Benchmark for Na3TlO2 (Pnma)

### Volume
| source | value | notes |
|---|---|---|
| r²SCAN | 17 Å³/atom | calculated |
| measured | 17.18 Å³/atom | diffraction |